Calculated properties

Cu3Al5 in P-6m2 by r²SCAN → volume 14.0 Å³/atom
ZnPbHgSnS4 in Pmm2 by HSE06 → volume 22.9 Å³/atom
PdMoTi$_2$ in P4/mmm by PBEsol → volume 15.2 Å³/atom
Ga$_3$Ba$_3$Ge$_2$SbO$_{14}$ in P321 by r²SCAN → volume 14.6 Å³/atom
MgScInAl in Pmmm by PBEsol → volume 19.8 Å³/atom
ordered HgSe$_{0.25}$Te$_{0.75}$ in P3m1 by PBEsol → volume 33.1 Å³/atom
RuRbKSe$_2$Cl$_4$ in I-4m2 by r²SCAN+D3(BJ) → volume 25.7 Å³/atom
silicon tetrafluoride (SiF$_4$) in I-43m by PET-MAD-S 1.6+D3(BJ) (machine-learned potential) → volume 15.1 Å³/atom [measured: volume = 15.83 Å³/atom (diffraction)]
cubic cadmium peroxide, -2.4% biaxial strain in the (110) plane by PBEsol → volume 12.2 Å³/atom
nickel monosilicide (NiSi) in P4/nmm by SevenNet-l3i5 (machine-learned potential) → volume 11.7 Å³/atom [measured: NiSi (Pnma): volume = 12.15 Å³/atom (diffraction)]
cobalt disilicide (CoSi$_2$) in I4/mcm by OFR2 → volume 11.8 Å³/atom [measured: CoSi2 (Fm-3m): volume = 12.87 Å³/atom (diffraction)]
GaInCdSe$_2$Te$_2$ in C2 by PBEsol → volume 30.2 Å³/atom
MoW$_2$Ta$_2$ in I4mm, +2% uniaxial strain along [100] by EAM (force field) → volume 16.7 Å³/atom
BaKI$_3$ in Cmcm by r²SCAN+rVV10+SOC → volume 46.5 Å³/atom
TiAl3-type InPd$_3$ in I4/mmm, at 2.5 GPa by PBEsol → volume 15.4 Å³/atom
magnesium sesquicarbide (Mg$_2$C$_3$) in C2/m, +1.5% biaxial strain in the (100) plane by HSE06 → volume 11.0 Å³/atom